Simulation summary

Crystal  Space group  System  expt.  Theory  Result
K<sub>2</sub>Cd(TeO<sub>3</sub>)<sub>2</sub>  R-3m  -  -  r2SCAN shifted to the HSE06 gap  onset of direct absorption at 1 per μm 4.82 eV; computed onset above band gap 0.00 eV; onset of direct absorption at 10 per μm 5.07 eV; direct absorption at 589 nm 0.00 per μm; efficiency of an ideal solar cell 0.5 μm thick by direct absorption 0.0 %
Na2InPuBr6  R3  -  -  r2SCAN+rVV10  net magnetic moment 0.50 μB per atom
intermetallic FeCo<sub>3</sub>Ga<sub>2</sub>  P4/mmm  -  -  r2SCAN  site moments (Fe) 3.07 μB
39H-silicon carbide  -  -  SiC (3C, F-43m): pressure slope of the gap -3.4 meV/GPa (reanalysed experimental data, absorption edge); SiC (phase not stated): bulk modulus 214 GPa (ceramic, armour-grade tile, density 3.155 g/cm3, ultrasonic)  r2SCAN  gap slope with pressure 0.2 meV/GPa; computed gap slope with log volume -0.04 eV; computed least direct gap slope with log volume -0.30 eV; hydrostatic bulk modulus 228 GPa
ZrTiAs2Te2  Imm2  -  -  r2SCAN  nearest neighbours (As–As) 2.62 Å; nearest neighbours (Ti–As) 2.73 Å; nearest neighbours (Zr–As) 2.82 Å; nearest neighbours (Ti–Te) 2.86 Å
Ca4EuO(BO3)3  Cm  -  -  r2SCAN shifted to the HSE06 gap  refractive index at 589 nm (along b) 1.68; refractive index at 589 nm (at 23° from a) 1.69; refractive index at 589 nm (at 35° from c) 1.70
titanium molybdenum nickel phosphide (TiMo<sub>2</sub>NiP<sub>4</sub>)  P-3m1  -  -  r2SCAN  field gradient Vzz (Ti) -1.40 ×10²¹ V/m²; field gradient's asymmetry (Ti) 0.00; quadrupole coupling size (Ti) 8.37 MHz; highest NQR line (Ti) 1.79 MHz; field gradient Vzz (Mo) -4.23 ×10²¹ V/m²; field gradient's asymmetry (Mo) 0.00
actinium aluminum silicide (Ac<sub>2</sub>Al<sub>3</sub>Si)  Pmm2  -  -  r2SCAN  colour CIELAB (L*) 75; colour CIELAB (a*) 3; colour CIELAB (b*) 0.00; colour CIELAB (C*) 3
calcium iron tin oxide (CaFe<sub>2</sub>SnO<sub>6</sub>)  R3  -  -  r2SCAN+U  electron density of states mass 2.6 m_e; effective density of conduction states at 300 K 1.1e+20 per cm³; distance to the next conduction band of its spin 0.10 eV; distance to the conduction bottom of the other spin 0.06 eV; hole mass 6.2 m_e; hole density of states mass 8.7 m_e
gadolinium scandate  Imma  -  GdScO3 (perovskite, Pnma): density 6.638 g/cm³ (from unit-cell volume)  r2SCAN  shear modulus 77.5 GPa; Young's modulus 201 GPa; Poisson ratio 0.30; density 6.55 g/cm³; hydrostatic bulk modulus 163 GPa; universal anisotropy index 0.30
CaHfNbIr2  I-4m2  193Ir Mössbauer spectrum  -  r2SCAN  isomer shift against Ir metal (Ir) 2.80 mm/s
Li<sub>2</sub>NiP<sub>2</sub>S<sub>6</sub>  P312  -  -  r2SCAN  mean Bader basin volume (Li) 3.6 Å³; mean Bader basin volume (Ni) 11.0 Å³; mean Bader basin volume (P) 11.3 Å³; mean Bader basin volume (S) 27.6 Å³
SmCrB4  Pbam  -  -  r2SCAN  mean Bader basin volume (Sm) 15.0 Å³; mean Bader basin volume (Cr) 9.7 Å³; mean Bader basin volume (B) 9.2 Å³
palladium phosphide (Pd<sub>7</sub>P<sub>3</sub>)  R-3  -  -  r2SCAN  bulk modulus 163 GPa
lanthanum yttrium sulfide  P2<sub>1</sub>/m  -  -  r2SCAN+rVV10  elastic constant (C11) 123 GPa; elastic constant (C12) 50.7 GPa; elastic constant (C13) 54.3 GPa; elastic constant (C22) 143 GPa; elastic constant (C23) 42.0 GPa; elastic constant (C33) 112 GPa
intermetallic InGa<sub>2</sub>  P6<sub>3</sub>/mmc  -  -  r2SCAN  nearest neighbours (Ga–Ga) 2.75 Å; nearest neighbours (In–In) 3.07 Å
Mn<sub>4</sub>(P<sub>4</sub>O<sub>13</sub>)(PO<sub>4</sub>)(P<sub>2</sub>O<sub>7</sub>)  P-1  -  -  r2SCAN+U  net magnetic moment 0.43 μB per atom
cesium rubidium neptunium bromide (CsRbNpBr<sub>6</sub>)  P-31c  -  -  r2SCAN+rVV10 shifted to the HSE06 gap  refractive index at 589 nm (across c) 1.79; refractive index at 589 nm (along c) 1.77
Y4PNSe2  P2/m  -  -  r2SCAN  states at the Fermi level per eV per atom of its element (Y 4d) 0.51; states at the Fermi level per eV per atom of its element (P 3p) 0.068; states at the Fermi level per eV per atom of its element (N 2p) 0.052; states at the Fermi level per eV per atom of its element (Se 4p) 0.073
calcium yttrium copper arsenide (CaYCuAs<sub>2</sub>)  P6<sub>3</sub>mc  -  -  r2SCAN  nearest neighbours (Cu–As) 2.40 Å; nearest neighbours (Y–As) 2.85 Å; nearest neighbours (Ca–As) 2.95 Å
intermetallic Y<sub>3</sub>Ru<sub>2</sub>Ag  P4/mmm  -  -  r2SCAN  reflectance (450 nm) 44 %; reflectance (550 nm) 48 %; reflectance (633 nm) 51 %; reflectance (650 nm) 52 %
europium cadmium arsenide (EuCd<sub>2</sub>As<sub>2</sub>)  P-3m1  -  -  r2SCAN+rVV10  sunlight absorbed by an opaque piece 64 %; daylight through a 10 nm film 42 %; width of hyperbolic range 0.00 eV; mean interband ε2 from 800 to 2500 nm 6.9
intermetallic V<sub>3</sub>MnRu<sub>2</sub>  P4/mmm  -  -  r2SCAN  magnetisation 0.14 T; spin polarisation at Fermi level 48 %
intermetallic Zr<sub>6</sub>VGa<sub>2</sub>  P-62m  -  -  r2SCAN  mean Bader charge (Zr) 0.92 e; mean Bader charge (V) -1.80 e; mean Bader charge (Ga) -1.86 e
sodium silicide (Na<sub>4</sub>Si<sub>23</sub>)  Pm-3n  -  band gap 0 eV (type-I clathrate, metallic, no gap)  HSE06  computed band gap 0.00 eV
CsBiTeO6  P312  -  -  r2SCAN  electrons per atom (filled shells, Te 5s) 0.7; band centre from the valence band top (filled shells, Te 5s) -8.94 eV; electrons per atom (filled shells, Te 5p) 1.3; band centre from the valence band top (filled shells, Te 5p) -4.54 eV; electrons per atom (filled shells, O 2p) 5.0; band centre from the valence band top (filled shells, O 2p) -1.73 eV
La<sub>5</sub>As<sub>4</sub>N  I4  -  -  r2SCAN+rVV10  mean electron effective mass 0.21 electron masses
sodium manganese vanadium sulfide (NaMnVS<sub>3</sub>)  P-1  -  -  r2SCAN  net magnetic moment 0.00 μB per atom
potassium lithium lanthanum telluride (KLiLaTe<sub>4</sub>)  P4/nmm  -  -  r2SCAN+rVV10  absorption of a small sphere in water (400 to 700 nm) 28 μm²/μm³; absorption of a small sphere in water (700 to 1350 nm) 5.5 μm²/μm³
intermetallic MgZr<sub>3</sub>  Pmmn  -  -  r2SCAN  states at the Fermi level 0.83 per eV per atom
Ba3Al2Te6  C2/c  -  -  r2SCAN+rVV10  shear modulus 13.1 GPa; Young's modulus 33.7 GPa; Poisson ratio 0.28; density 5.04 g/cm³; hydrostatic bulk modulus 25.5 GPa; universal anisotropy index 0.70
lanthanum tantalum silicide (La<sub>2</sub>Ta<sub>3</sub>Si<sub>4</sub>)  P2<sub>1</sub>/c  -  -  r2SCAN  permittivity at 633 nm (ε1) 4.5; permittivity at 633 nm (ε2) 19